Computed values

PET-OMat-S (machine-learned potential) run on KLaO6Ti2 (I-42m), +3% biaxial strain in (001), no Poisson relaxation finished: energy relative to the unstrained cell = 24.48 meV/atom, mean in-plane stress, positive in tension = 9.985 GPa
GGA-PBE run on InGaAlP3 (P3m1), -1.5% uniaxial strain along [1-100] finished: lowest optical phonon at the zone centre (negative if imaginary) = 59.25 cm⁻¹
rev-vdW-DF2 run on MgO2Sn (P4/nmm) finished: formation energy = -1.96 eV per atom
GGA-PBE run on L10 NiFe (P4/mmm), +0.75% uniaxial strain along [001] finished: net magnetic moment = 1.65 μB per atom [measured: unstrained NiFe (alloy, Fm-3m): saturation moment per atom 1.64 μB (magnetic induction)]
GGA-PBE run on AlInN2 (P-4m2) finished: formation energy = -0.57 eV per atom
GGA-PBE run on GeSiW (Cm) finished: shortest distance from W to its first shell of neighbours = 2.612 Å, longest distance from W to its first shell of neighbours = 2.794 Å
r²SCAN run on Mg6SeTe5 (Cmmm) finished: formation energy = -1.04 eV per atom
GGA-PBEsol run on GeO4Sn (P2/c) finished: calculated band gap = 1.56 eV
MACE-MPA-0 (machine-learned potential) run on CaC2-type lutetium dicarbide (I4/mmm) (remark: without LO-TO splitting) finished: highest zone-center phonon frequency = 1651 cm⁻¹
AM05 run on TiSiC2 (R3m) finished: volume = 11.6 Å³ per atom
GGA-PBE run on Ag8KY (C2/m), -4.5% (001) biaxial strain finished: density of states within about 0.2 eV of the Fermi level = 0.370 states/eV per atom, mean in-plane stress, positive in tension = -1.376 GPa
GGA-PBEsol run on N4NbTaTi2 (R3m), -0.8% (0001) biaxial strain finished: density of states within about 0.2 eV of the Fermi level = 0.422 states/eV per atom, energy relative to the unstrained cell = 1.788 meV/atom, mean in-plane stress, positive in tension = -3.691 GPa
GGA-PBEsol run on Ge3Sn (P3m1), -2.4% strain applied along the [0001] axis finished: mean transverse strain = 0.484 %
r²SCAN run on C2MoWZr (R3m) finished: density of states within about 0.2 eV of the Fermi level = 0.632 states/eV per atom
PBE+D3(BJ) run on AuBr (P42/ncm), -4.5% uniaxial strain along [100] finished: lowest optical phonon at the zone centre (negative if imaginary) = 20.39 cm⁻¹
GGA-PBE run on C3Fe15Ga2Sm2 (R-3m) finished: volume = 12.6 Å³ per atom
GGA-PBEsol run on Nb2NAsO (P2/m), at 4 GPa finished: longest distance from N to its first shell of neighbours = 2.033 Å, change in volume = -2.928 %
GGA-PBE run on Bi2MnFeO6 (R3) finished: volume = 12.6 Å³ per atom
GGA-PBEsol run on pyrite-type tin dioxide finished: volume = 11.2 Å³ per atom [measured: SnO2 (P42/mnm): volume 11.92 Å³/atom (diffraction)]
r²SCAN run on Hf2KLaO6 (Pmm2) finished: mean electron effective mass = 0.67 electron masses
rigid-ion Morse (force field) run on GeSi3O8 (C2), at 8 GPa finished: volume = 11.4 Å³ per atom
GGA-PBEsol run on Al4Ni3Pt (R3) finished: bulk modulus = 176 GPa
GGA-PBEsol run on rock-salt RbBr (Fm-3m) finished: static dielectric constant = 5.2 [measured: static permittivity 4.87 (NaCl structure, 300 K, 500 Hz to 20 MHz)]
MACE-MPA-0 (machine-learned potential) run on TiMoN2 (P-3m1) finished: shear modulus (Hill average) = 164.7 GPa, Young's modulus (Hill average) = 428.8 GPa, elastic constant C11 = 578.6 GPa, elastic constant C12 = 233.1 GPa, elastic constant C13 = 230.6 GPa, elastic constant C33 = 709.5 GPa